- RuCoSi2 [P4/mmm], (110) surface, 4.1 Å film: DFT-PBE density of states within about 0.2 eV of the Fermi level 0.756 states/eV per atom
- ordered PtGe0.5Si0.5 [Pmma], (100) facet, 9.8 Å film: r²SCAN+rVV10 (remark: doubtful) work function 4.91 eV
- ordered Sn0.25Si0.75 [P-4m2]: DFT-PBE lattice constant a 4.061 Å, lattice constant c 5.792 Å
- lead selenide [Cmcm], 2D sheet, 2 layers: DFT (LDA) cleavage energy 0.39 J/m2
- In2Ga2AlSbAs4 [Cm]: RPBE+D3 (remark: doubtful: it includes the strain energy of another functional's geometry) energy of mixing from In2Ga2AlSb5 and In2Ga2AlAs5 in the Cm structure 9.442 meV/atom
- AlGa2PAs2 [Imm2], (100) facet, 8.0 Å film: DFT (r2SCAN) electron affinity 4.05 eV
- ordered Sn0.2Si0.8C [R3m]: HSE06@PBE theoretical widest gap near the Fermi level 1.920 eV, theoretical gap between filled and empty levels 1.920 eV
- BiSbSeTe2 [R3m], 2D sheet, 2 layers: PBE+D3(BJ) cleavage energy 0.45 J/m2
- GaInO3 [R-3], (0001) surface, 9.4 Å film: DFT (r2SCAN) ionization potential 6.44 eV
- wurtzite ZnO [P63mc], (10-10) surface, 11.2 Å film: DFT (LDA) electron affinity 5.32 eV [expt.: electron affinity 4.6 eV (single crystal, (10-10) face, sputtered and annealed, extrapolated to time zero after annealing, ARUPS)]
- vanadium disulfide [P-3m1]: PBE+D3(BJ) density of states within about 0.2 eV of the Fermi level 0.696 states/eV per atom, mean Fermi velocity 3.363 10⁵ m/s
- ordered Sn0.5Ge0.5O2 [Cmmm]: hybrid DFT (HSE06) theoretical smallest direct gap 2.795 eV
- Hf2ZrTiO8 [P2]: hybrid DFT (HSE06) theoretical band gap 4.51 eV
- tistarite (titanium(III) oxide), (0001) facet, 7.0 Å film: DFT-PBE work function 3.18 eV [expt.: Ti2O3 (R-3c): work function 3.9 eV (single crystal, (10-12) face, UHV cleaved)]
- Ta2Mo [Fmmm], (001) facet, 13.6 Å film: SCAN density of states within about 0.2 eV of the Fermi level 0.927 states/eV per atom
- Co3Ni3Sn4Te2S2 [Cm]: DFT-PBEsol density of states within about 0.4 eV of the Fermi level 0.675 states/eV per atom
- willemite-II Si3N4 [I-43d], In substituting for Si, 1 in 12: PBE0 theoretical widest gap near the Fermi level 4.793 eV, theoretical gap between filled and empty levels 0.000 eV, net spin moment of the cell 0.997 μB, largest spin moment on one atom 0.096 μB [expt.: undoped Si3N4 (amorphous): band gap 5.0 eV (298 K)]
- CoVP2 [P63/mmc], (11-20) facet, 6.6 Å film: DFT-PBE (remark: doubtful) density of states within about 0.2 eV of the Fermi level 0.634 states/eV per atom
- MgCd2SeTe2 [P3m1], neutral Mg vacancy, 24-atom cell: PBE+D3 (remark: doubtful) net spin moment of the cell 0.326 μB, largest spin moment on one atom 0.050 μB
- SnGe3Si2N8 [C2], neutral Sn self-interstitial, 28-atom cell: PBE0@PBE theoretical widest gap near the Fermi level 1.733 eV, theoretical gap between filled and empty levels 1.733 eV
- AlIn3SbAs3 [R3m]: DFT-PBEsol longitudinal speed of sound in a polycrystal 4.043 km/s, transverse speed of sound in a polycrystal 2.160 km/s, elastic Debye temperature 235.7 K
- α-quartz SiO2 [P3121]: DFT-PBEsol volume 12.8 Å³/atom [expt.: volume 12.54 Å³/atom (diffraction)]
- hexagonal gadolinium oxide, La on the Gd site, 1 in 12: r²SCAN+D3(BJ)-ATM net spin moment of the cell 77 μB, largest spin moment on one atom 6.835 μB
- PtPdTe4 [P-3m1]: DFT-PBEsol density of states within about 0.4 eV of the Fermi level 0.440 states/eV per atom
- FeAlF5 [Immm], (100) facet, 7.2 Å film: vdW-DF-C09 electron affinity 4.68 eV
- Bi2Sb2SeSTe4, sheet: hybrid DFT (HSE06) (remark: doubtful) ionization potential 6.13 eV
- In2GaAl2As5 [R3m], (11-20) facet, 6.2 Å film: DFT-PBEsol theoretical band gap 0.31 eV
- Si2GeP3, 2D sheet: DFT (r2SCAN) energy of mixing from GeP and SiP as such sheets 2.777 meV/atom
- Bi3SbTe6, neutral Sb-on-Bi antisite (site 1 of 3) in a sheet, 20-atom cell: DFT-PBE height between the outermost atoms 7.497 Å, mean outward shift of the defect site's first shell of neighbours -0.056 Å, largest shift of a host atom 0.081 Å
- Si10C8SnGe [P1]: PET-OMat-S (machine-learned potential) formation energy 0.22 eV/atom
- ordered ZnSe0.5Te0.5 [P3m1]: DFT-PBEsol elastic constant C13 32.42 GPa, elastic constant C33 110.4 GPa, elastic constant C44 20.82 GPa
- LuLa [P-6m2]: DFT-PBEsol formation energy 0.08 eV/atom